DFT results

TiCrRuSi (F$\bar{4}$3m, cubic), double counting: fixed, bands: r2scan, kelvin: 600 | r2SCAN+DMFT at 600 K with a fixed double counting, paramagnetic | DMFT spectral gap in the paramagnetic state: 0.0 eV | DMFT long-time local moment along one axis in the paramagnetic state, maximum over sites: 1.73 μ_B | highest DMFT-calculated instantaneous local moment along the quantization axis: 2.45 μ_B
L12 Fe3Pd (Pm-3m) | PBEsol+DMFT at 600 K with a fixed double counting, paramagnetic | DMFT spectral gap in the paramagnetic state: 0.0 eV | highest DMFT-calculated instantaneous local moment along the quantization axis: 2.66 μ_B | DMFT long-time local moment along one axis in the paramagnetic state, maximum over sites: 2.32 μ_B
Sc$_2$Mn$_3$Ru (P6$_3$/mmc, hexagonal), double counting: fixed, bands: r2scan, kelvin: 600 | r2SCAN+DMFT at 600 K with a fixed double counting, paramagnetic | DMFT spectral gap in the paramagnetic state: 0.0 eV | ratio of the DMFT effective mass to the band mass: 1.45 | γ per formula unit (DMFT): 30.7 mJ/(mol K²) | DMFT long-time local moment along one axis in the paramagnetic state, maximum over sites: 0.51 μ_B | highest DMFT-calculated instantaneous local moment along the quantization axis: 2.07 μ_B
LiYCo2Al2 (Imm2), double counting: fixed, bands: r2scan, kelvin: 600 | r2SCAN+DMFT at 600 K with a fixed double counting, paramagnetic | DMFT spectral gap in the paramagnetic state: 0.0 eV | DMFT long-time local moment along one axis in the paramagnetic state, maximum over sites: 0.30 μ_B | highest DMFT-calculated instantaneous local moment along the quantization axis: 1.40 μ_B
Rb$_6$Ti$_7$Te$_{14}$ (R$\bar{3}$, rhombohedral), double counting: fixed, bands: r2scan, kelvin: 600 | r2SCAN+DMFT at 600 K with a fixed double counting, paramagnetic | DMFT spectral gap in the paramagnetic state: 0.0 eV | DMFT long-time local moment along one axis in the paramagnetic state, maximum over sites: 0.75 μ_B | highest DMFT-calculated instantaneous local moment along the quantization axis: 1.59 μ_B
Li7Fe4Co4As8 (Pmm2), double counting: fixed, kelvin: 600 | PBEsol+DMFT at 600 K with a fixed double counting, paramagnetic | DMFT spectral gap in the paramagnetic state: 0.0 eV | ratio of the DMFT effective mass to the band mass: 1.60 | γ per formula unit (DMFT): 34.2 mJ/(mol K²) | DMFT long-time local moment along one axis in the paramagnetic state, maximum over sites: 0.70 μ_B | highest DMFT-calculated instantaneous local moment along the quantization axis: 1.99 μ_B
NiPd5 (C2/m), double counting: fixed, bands: pbesol, kelvin: 600 | PBEsol+DMFT at 600 K with a fixed double counting, paramagnetic | DMFT spectral gap in the paramagnetic state: 0.0 eV | ratio of the DMFT effective mass to the band mass: 1.49 | γ per formula unit (DMFT): 45.3 mJ/(mol K²) | DMFT long-time local moment along one axis in the paramagnetic state, maximum over sites: 0.72 μ_B | highest DMFT-calculated instantaneous local moment along the quantization axis: 1.07 μ_B
TlTiTe$_2$ (P$\bar{3}$m1, trigonal), double counting: fixed, kelvin: 600 | PBEsol+DMFT at 600 K with a fixed double counting, paramagnetic | DMFT spectral gap in the paramagnetic state: 0.0 eV | ratio of the DMFT effective mass to the band mass: 1.50 | γ per formula unit (DMFT): 12.0 mJ/(mol K²) | DMFT long-time local moment along one axis in the paramagnetic state, maximum over sites: 0.50 μ_B | highest DMFT-calculated instantaneous local moment along the quantization axis: 1.65 μ_B
LaNi$_8$ (R$\bar{3}$m, rhombohedral), u: 4.0, double counting: fixed, bands: r2scan, kelvin: 600 | r2SCAN+DMFT at 600 K with U = 4 eV and a fixed double counting, paramagnetic | DMFT spectral gap in the paramagnetic state: 0.0 eV | ratio of the DMFT effective mass to the band mass: 1.31 | γ per formula unit (DMFT): 45.4 mJ/(mol K²) | DMFT long-time local moment along one axis in the paramagnetic state, maximum over sites: 0.42 μ_B | highest DMFT-calculated instantaneous local moment along the quantization axis: 1.05 μ_B
WMn (Pm$\bar{3}$m, cubic), j: 1.0, double counting: fixed, bands: r2scan, kelvin: 600 | r2SCAN+DMFT at 600 K with J = 1 eV and a fixed double counting, paramagnetic | DMFT spectral gap in the paramagnetic state: 0.0 eV | DMFT long-time local moment along one axis in the paramagnetic state, maximum over sites: 0.96 μ_B | highest DMFT-calculated instantaneous local moment along the quantization axis: 2.11 μ_B
NbVSe$_4$ (P$\bar{6}$m2, hexagonal), double counting: fixed, bands: pbesol, kelvin: 600 | PBEsol+DMFT at 600 K with a fixed double counting, paramagnetic | DMFT spectral gap in the paramagnetic state: 0.0 eV | ratio of the DMFT effective mass to the band mass: 1.48 | γ per formula unit (DMFT): 24.3 mJ/(mol K²) | DMFT long-time local moment along one axis in the paramagnetic state, maximum over sites: 0.67 μ_B | highest DMFT-calculated instantaneous local moment along the quantization axis: 1.90 μ_B
CdTi$_2$Te$_4$ (Fd$\bar{3}$m, cubic), double counting: fixed, bands: pbesol, kelvin: 600 | PBEsol+DMFT at 600 K with a fixed double counting, paramagnetic | DMFT spectral gap in the paramagnetic state: 0.0 eV | ratio of the DMFT effective mass to the band mass: 2.33 | γ per formula unit (DMFT): 67.3 mJ/(mol K²) | DMFT long-time local moment along one axis in the paramagnetic state, maximum over sites: 0.89 μ_B | highest DMFT-calculated instantaneous local moment along the quantization axis: 1.65 μ_B
Ti$_4$FeC$_5$ (I4/m, tetragonal), double counting: fixed, bands: r2scan, kelvin: 600 | r2SCAN+DMFT at 600 K with a fixed double counting, paramagnetic | DMFT spectral gap in the paramagnetic state: 0.0 eV | ratio of the DMFT effective mass to the band mass: 1.50 | γ per formula unit (DMFT): 18.0 mJ/(mol K²) | DMFT long-time local moment along one axis in the paramagnetic state, maximum over sites: 0.70 μ_B | highest DMFT-calculated instantaneous local moment along the quantization axis: 1.81 μ_B
NiMoN$_2$ (P6$_3$/mmc, hexagonal) | r2SCAN+DMFT at 600 K with a fixed double counting, paramagnetic | DMFT spectral gap in the paramagnetic state: 0.0 eV | ratio of the DMFT effective mass to the band mass: 1.26 | γ per formula unit (DMFT): 4.5 mJ/(mol K²) | highest DMFT-calculated instantaneous local moment along the quantization axis: 1.68 μ_B | DMFT long-time local moment along one axis in the paramagnetic state, maximum over sites: 0.15 μ_B
Sr$_2$MnGeO$_6$ (Fm$\bar{3}$m, cubic), double counting: following, kelvin: 600 | r2SCAN+DMFT at 600 K, paramagnetic | DMFT spectral gap in the paramagnetic state: 2.3 eV | DMFT long-time local moment along one axis in the paramagnetic state, maximum over sites: 2.94 μ_B | highest DMFT-calculated instantaneous local moment along the quantization axis: 3.13 μ_B
BaCoN (Cmcm, orthorhombic), double counting: following, bands: pbesol, kelvin: 600 | PBEsol+DMFT at 600 K, paramagnetic | DMFT spectral gap in the paramagnetic state: 0.0 eV | ratio of the DMFT effective mass to the band mass: 4.88 | γ per formula unit (DMFT): 50.6 mJ/(mol K²) | DMFT long-time local moment along one axis in the paramagnetic state, maximum over sites: 1.30 μ_B | highest DMFT-calculated instantaneous local moment along the quantization axis: 1.82 μ_B
CoPd$_3$Se (P2$_1$, monoclinic), double counting: fixed, bands: pbesol, kelvin: 600 | PBEsol+DMFT at 600 K with a fixed double counting, paramagnetic | DMFT spectral gap in the paramagnetic state: 0.0 eV | ratio of the DMFT effective mass to the band mass: 5.46 | γ per formula unit (DMFT): 111.3 mJ/(mol K²) | DMFT long-time local moment along one axis in the paramagnetic state, maximum over sites: 1.58 μ_B | highest DMFT-calculated instantaneous local moment along the quantization axis: 1.86 μ_B
MnZrNbN$_2$ (P4/nmm, tetragonal), double counting: following, bands: pbesol, kelvin: 600 | PBEsol+DMFT at 600 K, paramagnetic | DMFT spectral gap in the paramagnetic state: 0.0 eV | long-time μ$_{loc}$ (DMFT): 2.50 μ_B | instantaneous local moment (DFT+DMFT): 3.01 μ_B
LaCo$_{14}$B$_2$ (I4/mmm, tetragonal), double counting: fixed, bands: pbesol, kelvin: 600 | PBEsol+DMFT at 600 K with a fixed double counting, paramagnetic | DMFT spectral gap in the paramagnetic state: 0.0 eV | ratio of the DMFT effective mass to the band mass: 2.06 | γ per formula unit (DMFT): 185.1 mJ/(mol K²) | DMFT long-time local moment along one axis in the paramagnetic state, maximum over sites: 0.78 μ_B | highest DMFT-calculated instantaneous local moment along the quantization axis: 1.63 μ_B
D019 Co$_3$Pt (P6$_3$/mmc, hexagonal), double counting: fixed, bands: pbesol, kelvin: 600 | PBEsol+DMFT at 600 K with a fixed double counting, paramagnetic | DMFT spectral gap in the paramagnetic state: 0.0 eV | ratio of the DMFT effective mass to the band mass: 2.31 | γ per formula unit (DMFT): 74.9 mJ/(mol K²) | DMFT long-time local moment along one axis in the paramagnetic state, maximum over sites: 0.95 μ_B | highest DMFT-calculated instantaneous local moment along the quantization axis: 1.69 μ_B
Hf$_{12}$Zr$_3$CrC$_{16}$ (Im$\bar{3}$m, cubic), double counting: fixed, bands: r2scan, kelvin: 600 | r2SCAN+DMFT at 600 K with a fixed double counting, paramagnetic | DMFT spectral gap in the paramagnetic state: 0.0 eV | DMFT long-time local moment along one axis in the paramagnetic state, maximum over sites: 1.95 μ_B | highest DMFT-calculated instantaneous local moment along the quantization axis: 2.57 μ_B
La$_{12}$Co$_6$Sn (Im$\bar{3}$, cubic), double counting: fixed, bands: pbesol, kelvin: 600 | PBEsol+DMFT at 600 K with a fixed double counting, paramagnetic | DMFT spectral gap in the paramagnetic state: 0.0 eV | ratio of the DMFT effective mass to the band mass: 1.21 | γ per formula unit (DMFT): 25.3 mJ/(mol K²) | DMFT long-time local moment along one axis in the paramagnetic state, maximum over sites: 0.18 μ_B | highest DMFT-calculated instantaneous local moment along the quantization axis: 1.44 μ_B
TaCo$_3$Ru$_4$ (P$\bar{6}$m2, hexagonal), double counting: fixed, bands: r2scan, kelvin: 600 | r2SCAN+DMFT at 600 K with a fixed double counting, paramagnetic | DMFT spectral gap in the paramagnetic state: 0.0 eV | ratio of the DMFT effective mass to the band mass: 1.40 | γ per formula unit (DMFT): 25.5 mJ/(mol K²) | DMFT long-time local moment along one axis in the paramagnetic state, maximum over sites: 0.30 μ_B | highest DMFT-calculated instantaneous local moment along the quantization axis: 1.55 μ_B
HfNiSi (Pnma, orthorhombic), double counting: fixed, bands: r2scan, kelvin: 600 | r2SCAN+DMFT at 600 K with a fixed double counting, paramagnetic | DMFT spectral gap in the paramagnetic state: 0.0 eV | ratio of the DMFT effective mass to the band mass: 1.12 | γ per formula unit (DMFT): 0.9 mJ/(mol K²) | DMFT long-time local moment along one axis in the paramagnetic state, maximum over sites: 0.00 μ_B | highest DMFT-calculated instantaneous local moment along the quantization axis: 0.99 μ_B
Ni11Ir (P4/mmm), double counting: fixed, bands: r2scan, kelvin: 600 | r2SCAN+DMFT at 600 K with a fixed double counting, paramagnetic | DMFT spectral gap in the paramagnetic state: 0.0 eV | highest DMFT-calculated instantaneous local moment along the quantization axis: 1.03 μ_B
CrSe$_2$ (chromium diselenide) (P$\bar{3}$m1, trigonal) | PBEsol+DMFT at 600 K with a fixed double counting, paramagnetic | DMFT spectral gap in the paramagnetic state: 0.0 eV | highest DMFT-calculated instantaneous local moment along the quantization axis: 3.11 μ_B | DMFT long-time local moment along one axis in the paramagnetic state, maximum over sites: 2.76 μ_B [expt.: CrSe2 (1H (trigonal prismatic) monolayer, P63/mmc): band gap 0.75 eV (monolayer, film, nanostructure, scanning tunneling spectroscopy)]
FePtSi$_2$ (P2$_1$/c, monoclinic), double counting: fixed, bands: pbesol, kelvin: 600 | PBEsol+DMFT at 600 K with a fixed double counting, paramagnetic | DMFT spectral gap in the paramagnetic state: 0.0 eV | ratio of the DMFT effective mass to the band mass: 1.80 | γ per formula unit (DMFT): 15.5 mJ/(mol K²) | DMFT long-time local moment along one axis in the paramagnetic state, maximum over sites: 0.50 μ_B | highest DMFT-calculated instantaneous local moment along the quantization axis: 1.70 μ_B
Hf$_3$TaFe$_8$ (P3m1, trigonal), double counting: fixed, kelvin: 600 | r2SCAN+DMFT at 600 K with a fixed double counting, paramagnetic | DMFT spectral gap in the paramagnetic state: 0.0 eV
NiRh$_4$In$_3$ (Im$\bar{3}$m, cubic), double counting: fixed, bands: r2scan, kelvin: 600 | r2SCAN+DMFT at 600 K with a fixed double counting, paramagnetic | DMFT spectral gap in the paramagnetic state: 0.0 eV | DMFT long-time local moment along one axis in the paramagnetic state, maximum over sites: 0.45 μ_B | highest DMFT-calculated instantaneous local moment along the quantization axis: 1.15 μ_B
NaMg5Ni2O8 (Immm), double counting: fixed, bands: r2scan, kelvin: 600 | r2SCAN+DMFT at 600 K with a fixed double counting, paramagnetic | DMFT spectral gap in the paramagnetic state: 0.0 eV | DMFT long-time local moment along one axis in the paramagnetic state, maximum over sites: 1.82 μ_B | highest DMFT-calculated instantaneous local moment along the quantization axis: 1.87 μ_B
Nb$_3$V$_2$Te$_4$ (C2/m, monoclinic), j: 0.48, double counting: fixed, bands: pbesol, kelvin: 600 | PBEsol+DMFT at 600 K with J = 0.48 eV and a fixed double counting, paramagnetic | DMFT spectral gap in the paramagnetic state: 0.0 eV | ratio of the DMFT effective mass to the band mass: 2.15 | γ per formula unit (DMFT): 37.9 mJ/(mol K²) | DMFT long-time local moment along one axis in the paramagnetic state, maximum over sites: 0.88 μ_B | highest DMFT-calculated instantaneous local moment along the quantization axis: 1.96 μ_B
Fe$_6$Ge$_2$Si (P$\bar{6}$2m, hexagonal) | r2SCAN+DMFT at 600 K with a fixed double counting, paramagnetic | DMFT spectral gap in the paramagnetic state: 0.0 eV | highest DMFT-calculated instantaneous local moment along the quantization axis: 2.26 μ_B | DMFT long-time local moment along one axis in the paramagnetic state, maximum over sites: 1.72 μ_B